Calculated properties

DFT-r2SCAN predicts that CsMgIrF6 (Imma) has a theoretical density of 5.49 g/cm³, an energy above the convex hull of competing phases of 26 meV/atom and a cohesive energy of the solid of 4.35 eV/atom.
DFT-PBE predicts that Cs3K2NaSb2 (P2/m) has a net magnetic moment μ of 0.00 Bohr magnetons per atom.
DFT-r2SCAN gives ordered Hg0.25Zn0.75Te (P-4m2) a net magnetic moment μ of 0.00 Bohr magnetons per atom.
DFT-PBE gives GdBS3 (Pna21) a cell volume per atom of 19.8 A^3/atom.
r2SCAN+U predicts that CrOF2 (Cc) has a theoretical density of 4.05 g/cm³ and an energy above the convex hull of competing phases of 108 meV/atom.
DFT-PBE predicts that NaEuAsS4 (Ama2) has a net magnetic moment μ of 0.00 Bohr magnetons per atom.
a learned potential, which relaxed it where DFT didn't gives Ta2Ni3Pt (P4mm) a MLIP-relaxed volume of 13.73 A^3/atom, a formation energy ΔEf predicted by a machine-learned interatomic potential (MLIP) for its own relaxed structure of -0.421 eV/atom and a ML-predicted energy above hull at the ML-relaxed geometry of 27 meV/atom.
DFT-PBE predicts that NaLiWO4 (Imma) has a theoretical density of 5.15 g/cm³, an energy above the convex hull of competing phases of 34 meV/atom and a cohesive energy of the solid of 5.56 eV/atom.
DFT-r2SCAN gives Mg2Au5 (C2/m) a theoretical density of 14.15 g/cm³, an energy above the convex hull of competing phases of 1 meV/atom, a cohesive energy of the solid of 3.37 eV/atom and a density of states at the Fermi level of 0.24 per eV per atom.
DFT-HSE06 predicts that PdBrCl (Pc) has a calculated min. direct gap of 2.14 eV.
optB86b-vdW predicts that TlSbO3 (R-3) has a cell volume per atom of 17.8 A^3/atom. Measurements on TlSbO3 (P6322) find a volume of 17.40 Å³/atom (diffraction).
DFT-PBE predicts that LuOCl (R-3m) has a cell volume per atom of 20.6 A^3/atom.
r2SCAN+rVV10 predicts that Hf2SnO2S4 (P-3m1) has a net magnetic moment μ of 0.00 Bohr magnetons per atom.
an optimally tuned hybrid (PBE-based) predicts that Rb2Li2SiO4 (P-1) has a tuned short-range exact-exchange mixing parameter of 32.9 % and a spread of the WF selected for tuning of 1.23 Å².
r2SCAN+U predicts that FeBrF2 (P42/mnm) has a cell volume per atom of 16.4 A^3/atom.
DFT-PBE predicts that LuAsO4 (I41/amd) has a net magnetic moment μ of 0.00 Bohr magnetons per atom.
DFT-HSE06 predicts that Cu2SiSe3 (Cmc21) has a cell volume per atom of 21.1 A^3/atom.
DFT-r2SCAN gives Rb8Pd3Au2O6 (Pmmm) a formation energy of -0.85 eV/atom.
DFT-r2SCAN predicts that Li3Mn4Ni5Ge4 (P-43m) has a net magnetic moment μ of 1.05 Bohr magnetons per atom.
r2SCAN+U gives VReBr2Cl4 (C2/m) a net magnetic moment μ of 0.00 Bohr magnetons per atom.
DFT-r2SCAN gives Na3AgCoO4 (P1) a formation energy of -1.18 eV/atom.
r2SCAN+U predicts that brownmillerite-type Ca2MnAlO5 has a site magnetic moment (max.) of 3.37 μ_B, a Js of 0.43 T, a magnitude of the spin polarisation of the Fermi-level density of states of 100 % and an energy change from FM to the most stable non-FM ordering of 5 meV per magnetic atom.
DFT-PBE predicts that ScAlGe (Cmcm) has a net magnetic moment μ of 0.00 Bohr magnetons per atom.
r2SCAN+rVV10 gives Ni2PdBr6 (P-3m1) a site magnetic moment (max.) of 1.54 μ_B, a Js of 0.00 T and an energy change from FM to the most stable non-FM ordering of -9 meV per magnetic atom.
r2SCAN+rVV10 gives SrBiO2Br (P4/mmm) a cell volume per atom of 20.6 A^3/atom. When SrBiO2Br (Cmcm) is measured, the volume is 20.88 Å³/atom (diffraction).
r2SCAN+rVV10 predicts that CuHg2AsSe4 (Cm) has a cell volume per atom of 25.3 A^3/atom.
DFT-PBE gives LiMgPtP (P63mc) a formation energy of -0.65 eV/atom.
DFT-r2SCAN predicts that Sc3Fe4AlGe (I212121) has a cell volume per atom of 15.5 A^3/atom.
r2SCAN+rVV10 predicts that NaLaS2 (I41/amd) has a theoretical density of 3.73 g/cm³, an energy above the convex hull of competing phases of -42 meV/atom and a cohesive energy of the solid of 5.01 eV/atom.
DFT-r2SCAN predicts that CrPSe3 (Cmc21) has a degree of spin polarisation of a current flowing in the best direction of 0.0 %, a largest altermagnetic band splitting of 0.00 eV, a mean altermagnetic spin-splitting energy ⟨ΔE⟩ of 0.000 eV and an energy of the lowest non-altermagnetic order relative to the lowest altermagnetic order of -1.6 meV per magnetic atom.
DFT-r2SCAN predicts that TlY2CuO4 (R-3m) has a theoretical density of 6.53 g/cm³, an energy above the convex hull of competing phases of 99 meV/atom and a cohesive energy of the solid of 5.74 eV/atom.
r2SCAN+rVV10 gives Sr2CrNbO6 (I4/m) a theoretical density of 5.70 g/cm³, an energy above the convex hull of competing phases of -93 meV/atom and a cohesive energy of the solid of 6.30 eV/atom.